Computed values

YNiC2(111) in Amm2, No. 38 was studied in the study of a molecule's splitting in DFT (r²SCAN, on a path from the gas that only a learned potential relaxed) (remark: on the YNi side of (111)), where its barrier to splitting gaseous H2 in r2SCAN equals 0 eV.
Within r²SCAN+U, Ba3Ru2O9 in R-3m, No. 166 is found to have a net moment of 0.00 μB per atom.
Within r²SCAN+U, beta-chromium arsenate (remark: the magnetic order is undecided) is found to have a net moment of 0.50 μB per atom.
MgIn2SnAs4 in I-42m, No. 121 was studied in r²SCAN+rVV10, where its density equals 5.03 g/cm³, its energy above competing phases equals 0 meV/atom and its cohesive energy equals 3.23 eV/atom.
F_i in AgZnInSe3 in Cm, No. 8 was studied in the study of a defect (r²SCAN+rVV10, against HSE06's band edges), where its defect's formation energy in mid-gap, under the growth that favours it equals 0.43 eV and its interstitial's formation energy in mid-gap, from its element equals -2.77 eV.
Within r²SCAN+rVV10, Cs2PtSb2 in Cmcm, No. 63 is found to have an energy of formation of -0.61 eV per atom.
NbMo5 in Cmmm, No. 65 was studied in RPBE (remark: −1.51 eV and −1.61 eV on other faces), where its adsorption energy of N by RPBE equals -1.72 eV.
Within r²SCAN, Y5HfN6(10-1) in C2/m, No. 12 is found to have a surface energy of 1.22 J/m².
UMn4Al8(110) in I4/mmm, No. 139 was studied in r²SCAN, where its work function equals 4.53 eV.
Within r²SCAN+rVV10, the (100) surface of C6H12O in Pc is found to have a surface energy of 0.10 J/m².
Within r²SCAN, the (113) surface of MgCdSe2 in P-4m2 is found to have a surface energy of 0.58 J/m².
Within r²SCANh, Sr5Au2O8 in I4/mmm is found to have a volume of 14.9 Å³ per atom. As measured, Sr5Au2O8 (F222) has a volume of 14.97 Å³/atom (diffraction).
Within r²SCAN+U, Ni2V4O9 in P-1, No. 2 is found to have a volume of 9.9 Å³ per atom.
Within r²SCAN, Sn in dilute solid solution in A15 trimolybdenum silicide is found to have a heat of solution of Sn on Si's site of 0.51 eV, a heat of solution of Sn on Si's site at saturation of 0.51 eV, a change of volume by one atom of Sn on Si's site of 8.1 Å³ and a binding energy of Sn on Si's site with a vacancy of 0.33 eV.
Within r²SCAN, the (001) surface of Hf2Ti2C3 in C2/m (remark: on (001), O next to Hf and Ti, H to C) is found to have an energy of H2O's fragments side by side in r2SCAN of -3.24 eV.
Within r²SCAN, scandium disilicate (Sc2Si2O7) in P-1, No. 2 is found to have a shear modulus of 54 GPa and a Young's modulus of 136 GPa. In the lab, Sc2Si2O7 (beta (type C), C2/m) shows a Young's modulus of 229 GPa (ceramic, 300 K, nanoindentation).